Simulation summary

| formula | symmetry | case | functional | remark | net magnetic moment μ [μB/atom] | observed |
|---|---|---|---|---|---|---|
| Cu5Co7 | P3m1 | - | PBEsol+SOC | - | 0.91 | - |
| orthorhombic Cu₂Gd | Imma | +1.5% (001) biaxial strain | hybrid DFT (HSE06) | - | 2.48 | - |
| monoclinic ReZr₂Te₆ | C2/m | - | DFT (LDA) | doubtful | 0.04 | - |
| tetragonal MnLiAs | P4/nmm | (100) biaxial strain, ε∥ = +1%, ε⊥ = 0 | DFT-PBEsol | - | 0.00 | - |
| Ag4Co | Ibam | - | DFT-PBEsol | doubtful | 0.32 | - |
| orthorhombic AlGaNi₂CoFeHf₂ | Pmm2 | lattice fixed to that of Ti₂FeCoNi₂GaAl | DFT (r2SCAN) | - | 0.37 | - |
| tetragonal Zn₄FeSc₂Ge₂ | I4/mmm | ferromagnetic (001) sheets with alternating magnetization | DFT (r2SCAN) | - | 0.00 | - |
| monoclinic RhCuAg₂Co₂ | C2/m | - | HSEsol | - | 0.85 | - |
| Cs2FeBrF6 | I4/mmm | -2.4% uniaxial strain along [110] | HSE12 | - | 0.50 | - |
| MnCoPtAl | F-43m | - | OFR2 | - | 1.25 | - |
| monoclinic MoZrTi₂S₈ | P2/m | lattice fixed to that of Ti₂ZrMoSe₈ | mBEEF | - | 0.17 | - |
| CrV2CN2 | I4/mmm | on the lattice of CrNb2CN2 | hybrid DFT (HSE06) | doubtful | 0.05 | - |
| hexagonal Co₇Zr | P6̄m2 | lattice fixed to that of TiCo₇ | BLYP | - | 0.96 | - |
| tetragonal Ni₂CoFe | I4/mmm | - | DFT (r2SCAN) | - | 1.48 | - |
| orthorhombic Cu₅Ni₆Ir | Immm | - | TM | - | 0.17 | - |
| cubic SmNaRb₂Cl₆ | Fm3̄m | lattice fixed to that of Cs₂NaSmCl₆ | SCAN+rVV10 | - | 0.50 | - |
| Hf2FeIr2NiAl2 | P-4m2 | - | DFT-PBEsol | - | 0.02 | - |
| orthorhombic PtPdFeMg | Pmma | Pmma chemical order, 100% hetero-pairs | DFT-PBEsol | - | 0.87 | - |
| trigonal PdCoIr₂Si₂ | P3m1 | (0001) biaxial strain, ε∥ = -3%, ε⊥ = 0 | HSEsol | - | 0.27 | - |
| monoclinic CoAuNa₂O₄ | Pm | -1% (100) biaxial strain | DFT-PBEsol | - | 0.00 | - |
| quaternary Heusler GaCoFeMn | F4̄3m | +0.75% (001) biaxial strain | DFT-PBEsol | - | 0.76 | unstrained GaCoFeMn (F-43m): saturation moment per atom = 0.8025 μB (5 K, SQUID magnetometry) |
| orthorhombic Ni₂Sr₃O₅ | Cmmm | - | DFT (r2SCAN) | - | 0.01 | - |
| tetragonal Pd₅ReSi | P4/mmm | - | DFT-PBEsol | - | 0.27 | - |
| hexagonal Mn₃As | P6₃22 | - | rMS-RPBEl | not the ground state; doubtful: the cells may be in different spin or electronic states, so their differences needn't come from the stated change | 1.55 | - |